[HSE] TiZr3Mo2C3 (P3m1) (remark: doubtful: it includes the strain energy of another functional's geometry): formation enthalpy = -0.48 eV per atom
[rVV10] Pt5Se6Te4 (P3m1), +0.75% uniaxial strain parallel to [11-20] (remark: without LO-TO splitting): ω_max(Γ) = 188 cm-1
[mBEEF] CaAu3Si (I4mm): near-Fermi-level density of states (DOS, window half-width ≈ 0.2 eV) = 0.342 states/eV per atom
[r²SCAN] WVSiGe3 (Cm): cell volume per atom = 14.3 Å3/atom
[PET-OMAD-S (machine-learned potential)] alpha-beryllium oxide: elastic constant C44 = 122.2 GPa, Poisson's ratio (Voigt–Reuss–Hill average) = 0.221, longitudinal acoustic velocity (polycrystalline average) = 11.52 km s⁻¹, vt (polycrystal) = 6.889 km s⁻¹, θD^el = 1193 K [observed: C44 147.7 GPa (single crystal, 300 K), Poisson's ratio 0.26 (ceramic, 99.5% BeO), longitudinal speed of sound 11636 m/s (ceramic, 99.5% pure, density 2.86 g/cm3, goniometric acoustic velocity), transverse speed of sound 7280 m/s (porosity 0.006), Debye temperature 1173 K (approximate)]
[HSE] Sr2MgH6 (P-3m1): calculated direct gap Eg,dir = 4.160 eV
[r²SCAN] BaCaOS (P63mc) (remark: without LO-TO splitting): ω_max(Γ) = 547 cm-1
[GGA-PBEsol] KLi2SeCl (I4mm) (remark: doubtful): directional harmonic mean hole mass ⟨1/mh*⟩⁻¹ = 1.354 m0
[revTPSS] MnCuAl2 (P4/mmm): near-Fermi-level density of states (DOS, window half-width ≈ 0.2 eV) = 0.453 states/eV per atom, average Fermi velocity = 4.809 10⁵ m/s, spin polarisation of the electronic states near the Fermi level = -5.78 %, maximum atom-resolved spin moment = 2.320 Bohr magnetons
[GGA-PBEsol] CuNb2O6 (copper niobate) (P-1) (remark: not the ground state; doubtful): directional harmonic mean hole mass ⟨1/mh*⟩⁻¹ = 1.163 m0
[SevenNet-0 (machine-learned potential)] ScAuO2 (R-3m): B0 = 136 GPa
[RPA@r2SCAN] TaAu (P4/nmm): formation enthalpy = -0.07 eV per atom